DFT-PBE gives La$_{5}$Co$_{3}$Al$_{2}$ in I2$_{1}$3 an a-axis length of 9.801 Å. DFT-PBEsol gives NbMoO$_{5}$ in I4mm an a-axis length of 5.218 Å, a lattice parameter c of 9.307 Å, a density ρ of 3.523 g/cm³ and an average nearest-neighbor distance of 1.865 Å. DFT-PBEsol predicts that MgZn3O4 in P3m1 (-2% biaxial strain in the (0001) plane) has an a-axis length of 3.186 Å, a lattice parameter c of 10.58 Å, a density ρ of 5.080 g/cm³, an average nearest-neighbor distance of 1.960 Å, a shortest bond length from Mg to its first coordination sphere of 1.945 Å and a maximum distance from Mg to its first-shell neighbors of 1.972 Å. DFT-PBE gives ordered Hf$_{0.75}$Zr$_{0.25}$O$_{2}$ in I$\bar{4}$2m an a-axis length of 5.101 Å, a lattice parameter c of 10.50 Å, a density ρ of 9.171 g/cm³, an average nearest-neighbor distance of 2.074 Å, a shortest bond length from Zr to its first coordination sphere of 2.074 Å and a maximum distance from Zr to its first-shell neighbors of 2.074 Å. DFT-PBE predicts that TaO2F in P42/mmc (at 3 GPa) has an a-axis length of 3.956 Å, a lattice parameter c of 7.734 Å, a density ρ of 6.363 g/cm³, an average nearest-neighbor distance of 1.956 Å, a shortest bond length from Ta to its first coordination sphere of 1.933 Å and a maximum distance from Ta to its first-shell neighbors of 1.978 Å. DFT-PBE predicts that MgCr$_{2}$O$_{4}$ in Cmc2$_{1}$ (+1% strain applied along the [001] axis) has an a-axis length of 2.914 Å, a b-axis length of 9.359 Å, a lattice parameter c of 9.861 Å, a density ρ of 4.749 g/cm³, an average nearest-neighbor distance of 1.998 Å and a shortest bond length from O to its first coordination sphere of 1.978 Å. When unstrained MgCr2O4 (picrochromite, spinel, Fd-3m) is measured, the density is 4.415 g/cm³ (299 K, X-ray diffraction). DFT-PBEsol predicts that Ti$_{4}$InAlC$_{2}$ in P$\bar{6}$m2 ((0001) plane strained biaxially by +3%) has an a-axis length of 3.167 Å, a lattice parameter c of 13.65 Å, a density ρ of 5.005 g/cm³, an average nearest-neighbor distance of 2.335 Å, a shortest bond length from C to its first coordination sphere of 2.125 Å and a maximum distance from C to its first-shell neighbors of 2.140 Å. DFT-PBE predicts that GaAl$_{2}$ in Immm has an a-axis length of 2.925 Å, a b-axis length of 4.101 Å, a lattice parameter c of 8.543 Å, a density ρ of 4.009 g/cm³ and an average nearest-neighbor distance of 2.835 Å. DFT-PBE predicts that MgLu$_{4}$Pd$_{2}$Zn in R$\bar{3}$m ((0001) plane strained biaxially by +1.2%) has an a-axis length of 5.016 Å, a lattice parameter c of 24.11 Å, a density ρ of 9.503 g/cm³, an average nearest-neighbor distance of 2.981 Å, a shortest bond length from Mg to its first coordination sphere of 3.099 Å and a maximum distance from Mg to its first-shell neighbors of 3.447 Å. DFT-PBEsol predicts that Mo$_{9}$PtNiCu in P4mm ((001) plane strained biaxially by +2.4%) has an a-axis length of 3.968 Å, a lattice parameter c of 11.17 Å, a density ρ of 11.16 g/cm³, an average nearest-neighbor distance of 2.702 Å, a shortest bond length from Cu to its first coordination sphere of 2.701 Å and a maximum distance from Cu to its first-shell neighbors of 2.805 Å. DFT-PBEsol gives LiAlO2 in P41212 an a-axis length of 5.171 Å, a lattice parameter c of 6.258 Å, a density ρ of 2.617 g/cm³ and an average nearest-neighbor distance of 1.806 Å. Experimentally, it has a = 5.169, c = 6.268 Å (γ, tetragonal) and a density of 2.55 g/cm³ (γ). rVV10 predicts that CrSe2 in P-3m1 has an a-axis length of 3.555 Å, a lattice parameter c of 5.720 Å, a density ρ of 5.569 g/cm³, an average nearest-neighbor distance of 2.514 Å, a shortest bond length from Se to its first coordination sphere of 2.514 Å and a maximum distance from Se to its first-shell neighbors of 2.514 Å. Experimentally, it has a = 3.399, c = 5.915 Å (octahedral coordination). DFT-PBE predicts that Sr$_{5}$Rh$_{10}$Ni$_{4}$B$_{10}$ in Fmmm has an a-axis length of 5.553 Å, a b-axis length of 9.898 Å and a lattice parameter c of 28.56 Å. DFT-PBE gives ordered Cd$_{0.5}$Zn$_{0.5}$O in Cm (-0.5% strain applied along the [010] axis) an a-axis length of 11.38 Å, a b-axis length of 3.393 Å, a lattice parameter c of 6.031 Å, a density ρ of 6.069 g/cm³, an average nearest-neighbor distance of 2.051 Å and a shortest bond length from O to its first coordination sphere of 1.984 Å. DFT-PBEsol gives YBa2Cu3O7 in Pmmm an a-axis length of 3.802 Å, a b-axis length of 3.879 Å, a lattice parameter c of 11.52 Å, a density ρ of 6.510 g/cm³ and an average nearest-neighbor distance of 2.077 Å. In experiments on YBa2Cu3O7 (Pmmm), a = 3.82, b = 3.885, c = 11.676 Å (diffraction, on the paper's own axes) and the density is 6.3 g/cm³ (oxygen content 7-x). DFT-PBE gives MgCu$_{2}$Se$_{2}$ in P$\bar{4}$m2 an a-axis length of 4.348 Å, a lattice parameter c of 5.357 Å, a density ρ of 5.072 g/cm³, an average nearest-neighbor distance of 2.546 Å, a shortest bond length from Se to its first coordination sphere of 2.513 Å and a maximum distance from Se to its first-shell neighbors of 2.595 Å. DFT-PBEsol predicts that InGaAl2Sb4 in P1 (Cm order with 46% unlike pairs) has an a-axis length of 4.409 Å, a b-axis length of 7.626 Å, a lattice parameter c of 7.657 Å, a density ρ of 4.961 g/cm³ and an average nearest-neighbor distance of 2.672 Å. DFT-PBEsol predicts that CrMoN$_{2}$ in P$\bar{3}$m1 has an a-axis length of 2.766 Å, a lattice parameter c of 5.354 Å, a density ρ of 8.238 g/cm³, an average nearest-neighbor distance of 2.053 Å, a shortest bond length from Mo to its first coordination sphere of 2.149 Å and a maximum distance from Mo to its first-shell neighbors of 2.149 Å. rev-vdW-DF2 gives ordered SnS$_{0.5}$Se$_{0.5}$ in Amm2 ((001) plane strained biaxially by -1%) an a-axis length of 4.152 Å, a b-axis length of 4.144 Å, a lattice parameter c of 11.65 Å, a density ρ of 5.773 g/cm³, an average nearest-neighbor distance of 2.679 Å and a shortest bond length from Sn to its first coordination sphere of 2.611 Å. DFT-PBEsol gives Ti$_{2}$HgN$_{2}$ in P4mm (at p = 10 GPa) an a-axis length of 3.819 Å, a lattice parameter c of 5.012 Å, a density ρ of 7.369 g/cm³, an average nearest-neighbor distance of 2.003 Å, a shortest bond length from Hg to its first coordination sphere of 2.169 Å and a maximum distance from Hg to its first-shell neighbors of 2.169 Å. DFT-PBE predicts that PtCu$_{2}$ in P$\bar{3}$m1 ((0001) plane strained biaxially by +1.5%) has an a-axis length of 2.739 Å, a lattice parameter c of 6.315 Å, a density ρ of 13.04 g/cm³, an average nearest-neighbor distance of 2.581 Å, a shortest bond length from Cu to its first coordination sphere of 2.529 Å and a maximum distance from Cu to its first-shell neighbors of 2.739 Å. PBE+U gives Li3MnO3 in P42/mnm an a-axis length of 9.108 Å and a lattice parameter c of 3.505 Å. DFT-PBE gives TbMnGe in Pnma an a-axis length of 7.061 Å, a b-axis length of 4.170 Å and a lattice parameter c of 7.956 Å. DFT-PBEsol predicts that CdZn$_{5}$Se$_{3}$Te$_{3}$ in P3m1 has an a-axis length of 4.170 Å, a lattice parameter c of 20.73 Å, a density ρ of 5.632 g/cm³ and an average nearest-neighbor distance of 2.519 Å. DFT-PBEsol predicts that CoPdZnIn in F$\bar{4}$3m (at p = 4 GPa) has an a-axis length of 6.106 Å, a density ρ of 10.08 g/cm³, an average nearest-neighbor distance of 2.644 Å and an average of the 8 shortest interatomic distances from the Zn site of 2.644 Å. DFT-r2SCAN gives tetragonal Mo2B in I4/mcm an a-axis length of 5.545 Å, a lattice parameter c of 4.755 Å, a density ρ of 9.209 g/cm³ and an average nearest-neighbor distance of 2.378 Å. Experiment gives Mo2B (I4/mcm) a = 5.54, c = 4.74 Å (CuAl2 type (C16)) and a density of 9.31 g/cm³ (X-ray density). DFT-PBEsol gives Be$_{2}$MnCo in Fm$\bar{3}$m an a-axis length of 5.248 Å, a density ρ of 6.061 g/cm³ and an average nearest-neighbor distance of 2.272 Å. DFT-PBEsol predicts that ZrGe3Si2N8 in C2 (-3% biaxial strain in the (001) plane) has an a-axis length of 9.375 Å, a b-axis length of 6.486 Å, a lattice parameter c of 6.581 Å, a density ρ of 5.275 g/cm³, an average nearest-neighbor distance of 1.766 Å and a shortest bond length from Zr to its first coordination sphere of 2.013 Å. DFT-PBE predicts that NiSi in Pmmn (at 12 GPa) has an a-axis length of 2.905 Å, a b-axis length of 3.250 Å, a lattice parameter c of 4.655 Å, a density ρ of 6.557 g/cm³, an average nearest-neighbor distance of 2.327 Å and a shortest bond length from Ni to its first coordination sphere of 2.327 Å. As measured, NiSi (Pmmn) has a = 3.027 Å (powder XRD, on the paper's own axes). As measured, NiSi (orthorhombic, Pnma) at ambient pressure has a density of 5.92 g/cm³ (theoretical density). DFT-r2SCAN predicts that K2ZrMoO6 in P4/mmm has an a-axis length of 4.040 Å, a lattice parameter c of 8.145 Å, a density ρ of 4.514 g/cm³ and an average nearest-neighbor distance of 2.136 Å. DFT-PBEsol predicts that AlTaS$_{4}$ in Cmmm (-1% strain applied along the [100] axis) has an a-axis length of 7.930 Å, a b-axis length of 8.452 Å, a lattice parameter c of 3.450 Å, a density ρ of 4.828 g/cm³, an average nearest-neighbor distance of 2.364 Å and a shortest bond length from S to its first coordination sphere of 2.311 Å. DFT-PBEsol predicts that MgV$_{2}$O$_{4}$ in I4$_{1}$/amd ((001) plane strained biaxially by -0.5%) has an a-axis length of 5.818 Å, a lattice parameter c of 8.488 Å, a density ρ of 4.396 g/cm³, an average nearest-neighbor distance of 1.953 Å, a shortest bond length from V to its first coordination sphere of 1.992 Å and a maximum distance from V to its first-shell neighbors of 2.026 Å. Experimentally, unstrained MgV2O4 (spinel, Fd-3m) has a density of 4.246 g/cm³ (X-ray density).